## Y2PdAu3Ga4 [P-4m2], neutral Au vacancy (5-fold site), 30-atom cell
r2SCAN+SOC results
density of states within about 0.4 eV of the Fermi level: 0.460 states/eV per atom

## φ-AgIn$_{2}$ [I4/mcm]
MVS results
density of states within about 0.4 eV of the Fermi level: 0.357 states/eV per atom

## MgY$_{3}$Rh$_{8}$ [Cm]
PBEsol results
density of states within about 0.4 eV of the Fermi level: 0.788 states/eV per atom

## Hf$_{5}$AgSn$_{3}$ [P6$_{3}$/mcm], neutral Sn monovacancy, supercell size: 36 atoms
PBEsol results
density of states within about 0.4 eV of the Fermi level: 0.672 states/eV per atom

## FeGe2 [I4/mcm]
HSE03 results
density of states within about 0.4 eV of the Fermi level: 0.287 states/eV per atom
spin polarisation near the Fermi level: 16.60 %
largest spin moment on one atom: 2.703 μB
observed: ordered moment = 1.2 μB (for Fe)

## Ca$_{3}$FeN$_{3}$ [P6$_{3}$/m]
PBEsol results
density of states within about 0.4 eV of the Fermi level: 0.387 states/eV per atom
largest spin moment on one atom: 1.567 μB

## Ru$_{3}$NiAl$_{4}$ [Pmmm]
r2SCAN results
density of states within about 0.4 eV of the Fermi level: 0.521 states/eV per atom

## Mg$_{4}$Sn$_{3}$ [Immm]
TM results
density of states within about 0.4 eV of the Fermi level: 0.415 states/eV per atom

## HfZrAs$_{2}$S$_{2}$ [C2], Ge replacing As, 1-in-10 replacement
HISS results
density of states within about 0.4 eV of the Fermi level: 0.128 states/eV per atom

## Fe$_{3}$Co$_{2}$Pt$_{3}$Ni$_{4}$ [Pm], Pd replacing Ni (next to 4 Fe, 5 Ni and 3 Pt), 1-in-8 replacement
HSE06 results
density of states within about 0.4 eV of the Fermi level: 0.232 states/eV per atom
spin polarisation near the Fermi level: -16.21 %
net spin moment of the cell: 36.81 μB
largest spin moment on one atom: 3.564 μB

## Ti$_{2}$Mo$_{5}$CrN$_{8}$ [P3m1], B replacing N (site 4 of 8), x_B = 12.5%
optPBE-vdW results
density of states within about 0.4 eV of the Fermi level: 0.453 states/eV per atom
net spin moment of the cell: 0.000 μB
largest spin moment on one atom: 0.000 μB

## USb$_{2}$ [P4/nmm]
LDA results
density of states within about 0.4 eV of the Fermi level: 2.207 states/eV per atom
largest spin moment on one atom: 1.664 μB
observed: ordered moment = 1.9 μB (ZrSiS type, for U)

## TiSn3S5Se3 [P1], neutral Sn vacancy (site 1 of 3), 24-atom cell
r2SCAN-L results
remark: doubtful: the average over energy may be far from the value at the Fermi level itself, and can even change the other way
density of states within about 0.4 eV of the Fermi level: 0.290 states/eV per atom

## TiCu$_{2}$Al [Fm$\bar{3}$m], W replacing Cu, 1-in-16 replacement
SOGGA results
density of states within about 0.4 eV of the Fermi level: 0.454 states/eV per atom

## MgLa7 [Fm-3m], neutral La-on-Mg antisite, 32-atom cell
r2SCAN results
density of states within about 0.4 eV of the Fermi level: 1.336 states/eV per atom

## Cu$_{3}$Zn [C2/m], neutral Zn monovacancy, supercell size: 32 atoms
HSEsol results
density of states within about 0.4 eV of the Fermi level: 0.211 states/eV per atom

## In$_{3}$BiTe$_{4}$ [I4/mmm], neutral Bi monovacancy, supercell size: 32 atoms
PBEsol results
density of states within about 0.4 eV of the Fermi level: 0.465 states/eV per atom

## Pt$_{6}$PdSn [P4/mmm], neutral Sn monovacancy, supercell size: 32 atoms
PBEsol results
density of states within about 0.4 eV of the Fermi level: 1.091 states/eV per atom

## Y2CoNi3Ga4 [P-4m2]
HSE06 results
density of states within about 0.4 eV of the Fermi level: 0.459 states/eV per atom

## La$_{4}$YSe$_{5}$ [I4/mmm], Cl replacing Se (next to 6 La), 1-in-25 replacement
PBEsol results
density of states within about 0.4 eV of the Fermi level: 0.579 states/eV per atom

## AuGeP2 [I-42d], neutral P vacancy, 32-atom cell
WC results
density of states within about 0.4 eV of the Fermi level: 0.419 states/eV per atom

## MgPt9Al2 [P4/mmm]
r2SCAN results
density of states within about 0.4 eV of the Fermi level: 0.623 states/eV per atom

## B2 TiRu, Nb replacing Ru, x_Nb = 6.25%
PBEsol results
density of states within about 0.4 eV of the Fermi level: 0.434 states/eV per atom

## CrMnPd6 [P4/mmm]
PBEsol results
density of states within about 0.4 eV of the Fermi level: 1.163 states/eV per atom
spin polarisation near the Fermi level: 37.83 %
largest spin moment on one atom: 3.889 μB

## FeCo$_{3}$Si$_{4}$ [R3], As replacing Si (next to 6 Co, 1 Fe and 6 Si), 1-in-16 replacement
PBEsol results
density of states within about 0.4 eV of the Fermi level: 0.623 states/eV per atom
spin polarisation near the Fermi level: -14.97 %
net spin moment of the cell: 2.397 μB
largest spin moment on one atom: 0.301 μB

## YRh$_{4}$Si$_{2}$ [P4$_{2}$/mnm], In replacing Si, 1-in-8 replacement
HISS results
density of states within about 0.4 eV of the Fermi level: 0.407 states/eV per atom

## Pd2TeSe3 [Pc]
OFR2 results
density of states within about 0.4 eV of the Fermi level: 0.584 states/eV per atom

## Pt$_{2}$SeS [P4/mmm]
GFN1-xTB (tight binding) results
density of states within about 0.4 eV of the Fermi level: 0.641 states/eV per atom
energy of mixing from PtS and PtSe in the Fm-3m structure: 8.909 meV/atom

## Y$_{6}$As$_{2}$PS$_{3}$ [P$\bar{1}$], neutral As monovacancy, supercell size: 36 atoms
r2SCAN+SOC results
density of states within about 0.4 eV of the Fermi level: 0.335 states/eV per atom

## Ti$_{2}$Ir$_{2}$Au [P4/mbm], Co replacing Ir, 1-in-12 replacement
PBEsol results
density of states within about 0.4 eV of the Fermi level: 0.613 states/eV per atom

## Ti$_{2}$W$_{7}$ [P$\bar{3}$m1], vanadium replacing W (next to 4 Ti and 10 W), 1-in-28 replacement
rev-vdW-DF2 results
density of states within about 0.4 eV of the Fermi level: 0.752 states/eV per atom

## Sr$_{2}$IrNi [R3m]
HSE12s results
density of states within about 0.4 eV of the Fermi level: 0.592 states/eV per atom